When hexagonal potassium tantalum telluride KTaTe₂ (P6₃/mmc) is calculated with G₀W₀@r2SCAN, the onset energy of fast electron-initiated impact ionization (G0W0) is 2.5 eV, the calculated G0W0 band gap used for the impact ionization rates is 1.01 eV, the fast impact ionisation onset E_onset for holes (G₀W₀) is 3.6 eV and the G0W0 electron lifetime at 15 eV above the CBM is 0.44 fs.
We ran G₀W₀@r2SCAN on monoclinic Zn₂InOF₅ (P2₁) and found that its onset energy of fast electron-initiated impact ionization (G0W0) is 13.8 eV, its fast impact ionisation onset E_onset for holes (G₀W₀) is 13.4 eV, its G0W0 electron lifetime at 15 eV above the CBM is 6.89 fs and its calculated G0W0 band gap used for the impact ionization rates is 4.54 eV.
When Ba2PtTiO6 (Fm-3m) is calculated with G₀W₀@r2SCAN, the onset energy of fast electron-initiated impact ionization (G0W0) is 4.9 eV, the calculated G0W0 band gap used for the impact ionization rates is 2.56 eV, the fast impact ionisation onset E_onset for holes (G₀W₀) is 4.6 eV and the G0W0 electron lifetime at 15 eV above the CBM is 1.28 fs.
When ZrCl2 (P63/mmc) is calculated with G₀W₀@r2SCAN, the onset energy of fast electron-initiated impact ionization (G0W0) is 3.7 eV, the calculated G0W0 band gap used for the impact ionization rates is 1.52 eV, the fast impact ionisation onset E_onset for holes (G₀W₀) is 6.2 eV and the G0W0 electron lifetime at 15 eV above the CBM is 0.51 fs.
As measured, GaTe (P63/mmc) has a smallest direct gap of 1.45 eV (film, optical transmission). When hexagonal GaTe (P6₃/mmc) is calculated with G₀W₀@r2SCAN, the onset energy of fast electron-initiated impact ionization (G0W0) is 5.3 eV, the calculated G0W0 band gap used for the impact ionization rates is 1.16 eV, the fast impact ionisation onset E_onset for holes (G₀W₀) is 5.1 eV and the G0W0 electron lifetime at 15 eV above the CBM is 0.52 fs.
When orthorhombic CdZnInOF₅ (Cmm2) is calculated with G₀W₀@r2SCAN, the onset energy of fast electron-initiated impact ionization (G0W0) is 13.7 eV, the fast impact ionisation onset E_onset for holes (G₀W₀) is 12.0 eV, the G0W0 electron lifetime at 15 eV above the CBM is 6.25 fs and the calculated G0W0 band gap used for the impact ionization rates is 4.23 eV.
Experiment gives InP (F-43m) a band gap of 1.34 eV (zincblende, 300 K, direct). When the indium phosphide InP is calculated with G₀W₀@r2SCAN, the onset energy of fast electron-initiated impact ionization (G0W0) is 5.9 eV, the fast impact ionisation onset E_onset for holes (G₀W₀) is 5.0 eV, the G0W0 electron lifetime at 15 eV above the CBM is 0.50 fs and the calculated G0W0 band gap used for the impact ionization rates is 1.63 eV.
When orthorhombic HfTa₇SbTeO₂₅ (Amm2) is calculated with G₀W₀@r2SCAN, the onset energy of fast electron-initiated impact ionization (G0W0) is 10.7 eV, the fast impact ionisation onset E_onset for holes (G₀W₀) is 6.7 eV, the G0W0 electron lifetime at 15 eV above the CBM is 2.34 fs and the calculated G0W0 band gap used for the impact ionization rates is 1.56 eV.
We ran G₀W₀@r2SCAN on triclinic magnesium hafnium nitride Mg₄HfN₄ (P1̄) and found that its onset energy of fast electron-initiated impact ionization (G0W0) is 7.8 eV, its fast impact ionisation onset E_onset for holes (G₀W₀) is 12.3 eV, its G0W0 electron lifetime at 15 eV above the CBM is 0.80 fs and its calculated G0W0 band gap used for the impact ionization rates is 2.65 eV.
Experiment gives LiGaO2 (Pna21) an optical gap of 5.6 eV (at an unstated temperature, on a sample made by ion exchange). We ran G₀W₀@r2SCAN on β-LiGaO₂ and found that its onset energy of fast electron-initiated impact ionization (G0W0) is 13.4 eV, its calculated G0W0 band gap used for the impact ionization rates is 6.20 eV and its G0W0 electron lifetime at 15 eV above the CBM is 4.92 fs.
When rhombohedral indium tantalum chloride InTaCl₃ (R3̄) is calculated with G₀W₀@r2SCAN, the onset energy of fast electron-initiated impact ionization (G0W0) is 2.4 eV, the fast impact ionisation onset E_onset for holes (G₀W₀) is 2.4 eV, the G0W0 electron lifetime at 15 eV above the CBM is 0.54 fs and the calculated G0W0 band gap used for the impact ionization rates is 1.26 eV.
We ran G₀W₀@r2SCAN on tetragonal Bi₂HfO₄S (P4/mmm) and found that its onset energy of fast electron-initiated impact ionization (G0W0) is 7.3 eV, its calculated G0W0 band gap used for the impact ionization rates is 1.77 eV, its fast impact ionisation onset E_onset for holes (G₀W₀) is 5.9 eV and its G0W0 electron lifetime at 15 eV above the CBM is 0.82 fs.
We ran G₀W₀@r2SCAN on rhombohedral Cd₂Hf₂(CN₂)₃N₂ (R3̄m) and found that its onset energy of fast electron-initiated impact ionization (G0W0) is 7.6 eV, its calculated G0W0 band gap used for the impact ionization rates is 3.90 eV, its fast impact ionisation onset E_onset for holes (G₀W₀) is 8.7 eV and its G0W0 electron lifetime at 15 eV above the CBM is 0.84 fs.
We ran G₀W₀@r2SCAN on tetragonal barium lead titanium oxide Ba₂PbTiO₆ (P4mm) and found that its onset energy of fast electron-initiated impact ionization (G0W0) is 10.6 eV, its calculated G0W0 band gap used for the impact ionization rates is 2.63 eV, its fast impact ionisation onset E_onset for holes (G₀W₀) is 5.9 eV and its G0W0 electron lifetime at 15 eV above the CBM is 1.49 fs.
We ran G₀W₀@r2SCAN on orthorhombic cesium potassium mercury germanide CsKHgGe (Pnma) and found that its onset energy of fast electron-initiated impact ionization (G0W0) is 2.7 eV, its calculated G0W0 band gap used for the impact ionization rates is 0.50 eV, its fast impact ionisation onset E_onset for holes (G₀W₀) is 1.5 eV and its G0W0 electron lifetime at 15 eV above the CBM is 0.47 fs.
We ran G₀W₀@r2SCAN on TlTa3O8F2 (Cmmm) and found that its onset energy of fast electron-initiated impact ionization (G0W0) is 10.6 eV, its calculated G0W0 band gap used for the impact ionization rates is 1.88 eV and its G0W0 electron lifetime at 15 eV above the CBM is 1.82 fs.